CeSi (Pnma): calculated and measured properties

Volume
- calculated, r2SCAN+rVV10: 24.12 Å³/atom
- calculated, r2SCAN+D4: 24.18 Å³/atom
- calculated, MS2: 23.77 Å³/atom
- calculated, optB88-vdW: 23.59 Å³/atom
- calculated, GGA-PBE: 23.27 Å³/atom
- calculated, GGA-PBEsol: 22.27 Å³/atom
- calculated, r²SCAN: 24.45 Å³/atom
- calculated, DFT-LDA: 21.77 Å³/atom
- calculated, MACE-MPA-0 (a learned potential that was trained on PBE), at its own relaxed structure and not DFT's: 23.03 Å³/atom
- calculated, SevenNet-l3i5 (machine-learned potential): 23.16 Å³/atom
- calculated, vdW-DF2: 25.79 Å³/atom
- calculated, HSE: 24.67 Å³/atom
- calculated, rev-vdW-DF2: 23.05 Å³/atom
- calculated, SCAN: 23.69 Å³/atom
- expt.: 24.42 Å³/atom (diffraction)

Density
- calculated, r2SCAN+rVV10: 5.79 g/cm³
- calculated, GGA-PBE: 6.001 g/cm³
- calculated, r²SCAN: 5.71 g/cm³
- calculated, GGA-PBEsol: 6.273 g/cm³
- expt.: 5.694 g/cm³ (X-ray)
- expt.: 5.67 g/cm³ (X-ray density)

Net moment
- calculated, revPBE: 0.475 μB/atom
- calculated, RPBE: 0.495 μB/atom
- calculated, optB86b-vdW: 0.4 μB/atom
- calculated, GGA-PBE: 0.417 μB/atom
- calculated, r2SCAN0: 0.85 μB/atom
- calculated, rev-vdW-DF2: 0.395 μB/atom
- calculated, GGA-PBEsol: 0.258 μB/atom
- calculated, vdW-DF3-opt2: 0.385 μB/atom
- calculated, r²SCAN: 0.73 μB/atom
- calculated, BLYP: 0.48 μB/atom
- calculated, HSE: 0.76 μB/atom
- calculated, DFT-LDA: 0.145 μB/atom
- calculated, revTPSS: 0.37 μB/atom
- calculated, PBEsol+SOC: 0.228 μB/atom
- expt.: 0.875 μB (saturation moment per atom, orthorhombic FeB-type, single crystal)